Within PBEsol, CaIrCu (No. 74) (compare: mixture) is found to have a volume V from the PBE functional revised for solids (PBEsol) of 16.70 Å³/atom, a PBEsol formation enthalpy ΔH_f at 0 K of -0.304 eV/atom and a largest magnetic moment on any atom in GGA-PBEsol of 0.00 μB.
Within PBEsol, Cd2Ge2SbP3 (C2) (compare: mixture) is found to have a volume V from the PBE functional revised for solids (PBEsol) of 24.07 Å³/atom and a PBEsol formation enthalpy ΔH_f at 0 K of -0.033 eV/atom.
Within PBEsol, Cu2MgSiSe4 (No. 31) (compare: mixture) is found to have a volume V from the PBE functional revised for solids (PBEsol) of 21.58 Å³/atom and a PBEsol formation enthalpy ΔH_f at 0 K of -0.517 eV/atom. When Cu2MgSiSe4 (Pmn21) is measured, the volume is 21.98 Å³/atom (293 K, diffraction).
ordered Zr0.75Ti0.25N (No. 166) (compare: mixture) was studied in PBEsol, where its volume V from the PBE functional revised for solids (PBEsol) equals 11.18 Å³/atom and its PBEsol formation enthalpy ΔH_f at 0 K equals -1.895 eV/atom.
Li9SrPd3 (No. 12) (compare: elements) was studied in PBEsol, where its volume V from the PBE functional revised for solids (PBEsol) equals 17.45 Å³/atom and its PBEsol formation enthalpy ΔH_f at 0 K equals -0.250 eV/atom.
LaCoAl4 (Pmma) (compare: mixture) was studied in PBEsol, where its volume V from the PBE functional revised for solids (PBEsol) equals 17.73 Å³/atom and its PBEsol formation enthalpy ΔH_f at 0 K equals -0.519 eV/atom. Experiment gives LaCoAl4 (Pmma) a volume of 18.40 Å³/atom (diffraction).
ZrPdSb (No. 62) (compare: mixture) was studied in PBEsol, where its volume V from the PBE functional revised for solids (PBEsol) equals 19.20 Å³/atom and its PBEsol formation enthalpy ΔH_f at 0 K equals -0.806 eV/atom. Measurements on it find a volume of 19.17 Å³/atom (diffraction).
Within PBEsol, Fe3Co5 (No. 65) (compare: elements) is found to have a volume V from the PBE functional revised for solids (PBEsol) of 10.86 Å³/atom, a PBEsol formation enthalpy ΔH_f at 0 K of 0.023 eV/atom and a largest magnetic moment on any atom in GGA-PBEsol of 2.67 μB.
Within PBEsol, BaCuBi (No. 194) (compare: mixture) is found to have a volume V from the PBE functional revised for solids (PBEsol) of 29.64 Å³/atom and a PBEsol formation enthalpy ΔH_f at 0 K of -0.556 eV/atom. Experimentally, it has a volume of 30.43 Å³/atom (diffraction).
Within PBEsol, zinc-blende BePo (No. 216) (compare: elements) is found to have a volume V from the PBE functional revised for solids (PBEsol) of 24.65 Å³/atom and a PBEsol formation enthalpy ΔH_f at 0 K of -0.017 eV/atom.
LiMgPdSb (F-43m) (compare: mixture) was studied in PBEsol, where its volume V from the PBE functional revised for solids (PBEsol) equals 16.94 Å³/atom and its PBEsol formation enthalpy ΔH_f at 0 K equals -0.597 eV/atom.
Within PBEsol, NaTa3N5 (No. 63) (compare: mixture) is found to have a volume V from the PBE functional revised for solids (PBEsol) of 11.62 Å³/atom and a PBEsol formation enthalpy ΔH_f at 0 K of -1.071 eV/atom. In experiments on NaTa3N5 (Cmcm), the volume is 11.69 Å³/atom (diffraction).
Lu7Nb8VC16 (P-1) (compare: mixture) was studied in PBEsol, where its volume V from the PBE functional revised for solids (PBEsol) equals 11.90 Å³/atom and its PBEsol formation enthalpy ΔH_f at 0 K equals -0.571 eV/atom.
Within PBEsol, YIn(AsO4)2 (No. 119) (compare: mixture) is found to have a volume V from the PBE functional revised for solids (PBEsol) of 12.64 Å³/atom and a PBEsol formation enthalpy ΔH_f at 0 K of -1.930 eV/atom.
Zr2Ni2Si3 (No. 63) (compare: mixture) was studied in PBEsol, where its volume V from the PBE functional revised for solids (PBEsol) equals 14.44 Å³/atom and its PBEsol formation enthalpy ΔH_f at 0 K equals -0.895 eV/atom.
Ti2Ge3Si (C2221) (compare: mixture) was studied in PBEsol, where its volume V from the PBE functional revised for solids (PBEsol) equals 15.06 Å³/atom and its PBEsol formation enthalpy ΔH_f at 0 K equals -0.542 eV/atom.
BaSi (No. 63) (compare: elements) was studied in PBEsol, where its volume V from the PBE functional revised for solids (PBEsol) equals 30.05 Å³/atom and its PBEsol formation enthalpy ΔH_f at 0 K equals -0.499 eV/atom. As measured, it has a volume of 30.97 Å³/atom (diffraction) and a formation enthalpy of -100 kJ/mol, or -0.519 eV per atom (give or take 0.03, by Knudsen effusion).
Within PBEsol, Zn2Sn2Sb3P (C2) (compare: elements) is found to have a volume V from the PBE functional revised for solids (PBEsol) of 28.56 Å³/atom and a PBEsol formation enthalpy ΔH_f at 0 K of -0.038 eV/atom.
LaVGe3 (P63/mmc) (compare: elements) was studied in PBEsol, where its volume V from the PBE functional revised for solids (PBEsol) equals 18.73 Å³/atom, its PBEsol formation enthalpy ΔH_f at 0 K equals -0.639 eV/atom and its largest magnetic moment on any atom in GGA-PBEsol equals 0.00 μB.
La2Rh2In (No. 15) (compare: mixture) was studied in PBEsol, where its volume V from the PBE functional revised for solids (PBEsol) equals 22.74 Å³/atom and its PBEsol formation enthalpy ΔH_f at 0 K equals -0.690 eV/atom.